Simulation summary

formula & symmetry & case & theory & remark & ω$_{max}$(Γ) [1/cm] & experimental value \\
\hline
InS (indium monosulfide) & - & free-standing 2D crystal, both in-plane lattice constants changed by +0.75% & DFT (PBEsol) & without LO-TO splitting & 286 & - \\
HfTa$_3$Si$_8$ (hafnium tantalum silicide) & Amm2, No. 38 & - & PET-OMAD-S (machine-learned potential) & without LO-TO splitting & 462 & - \\
TiMoAl$_2$ intermetallic & Amm2, No. 38 & - & SevenNet-l3i5 (machine-learned potential) & without LO-TO splitting & 358 & - \\
Sb3GaSe4Te2 & - & sheet, +3% biaxial strain in its plane & PET-OMAD-S+D3(BJ) (machine-learned potential) & without LO-TO splitting & 249 & - \\
SiGe & I-4m2 & -2.4% biaxial strain in the (001) plane & Tersoff (force field) & without LO-TO splitting & 525 & Si0.5Ge0.5 (diamond-type random alloy, Fd-3m): highest zone-centre phonon = 490 cm⁻¹ (film, 300 K, Raman scattering) \\
beta1-PdZn & - & +0.8% strain applied along the [001] axis & DFT (PBE) & without LO-TO splitting & 176 & - \\
diamond (carbon) & - & - & DFT-LDA & without LO-TO splitting & 1346 & highest zone-centre phonon = 1332 cm⁻¹ (diamond, single crystal, T2g, Raman) \\
CdSiN$_2$ & R3m, No. 160 & in the ZnSiN$_2$ lattice & PET-OMAD-S (machine-learned potential) & without LO-TO splitting & 1205 & - \\
Na$_2$O (sodium oxide) & Fm-3m, No. 225 & +1.2% strain applied along the [111] axis & DFT (PBE) & without LO-TO splitting & 271 & - \\
anti-CdCl2-type Cs2O & R-3m & +2.4% biaxial strain in the (0001) plane & r2SCAN+D3(BJ) & without LO-TO splitting & 261 & - \\
In$_2$AlP$_3$ (indium aluminum phosphide) & P3m1, No. 156 & in the In$_2$AlAs$_3$ lattice & PET-MAD-S 1.6+D3(BJ) (machine-learned potential) & without LO-TO splitting & 395 & - \\
Cu$_3$Sb$_2$ (copper antimonide) & Pn-3m, No. 224 & - & PET-OMat-S (machine-learned potential) & without LO-TO splitting & 207 & - \\
2H-SnS2 & P-3m1 & +5.4% shear strain between [1-100] and [0001] & PBE+D3(BJ) & without LO-TO splitting & 335 & unstrained SnS2 (P-3m1): highest zone-centre phonon = 339 cm⁻¹ (single crystal, room-temperature far-infrared reflectivity) \\
VNb$_5$N$_6$ (vanadium niobium nitride) & P-6m2, No. 187 & - & PET-OMat-S (machine-learned potential) & without LO-TO splitting & 650 & - \\
α-molybdenum disilicide & I4/mmm, No. 139 & P = 3 GPa & PET-OMAD-S (machine-learned potential) & without LO-TO splitting & 420 & MoSi2 (I4/mmm) at ambient pressure: highest zone-centre phonon = 440 cm⁻¹ (Raman scattering) \\
FePdB & Cm & - & MACE-MPA-0 (machine-learned potential) & without LO-TO splitting & 496 & - \\